DFT results

| formula | space group | expt. | theory | cell volume per atom [Å³/atom] |
|---|---|---|---|---|
| rock-salt GdAs | - | volume = 25.08 Å³/atom (diffraction) | revPBE+D3 | 24 |
| HfAu2 | I4/mmm | - | DFT (PBEsol) | 18 |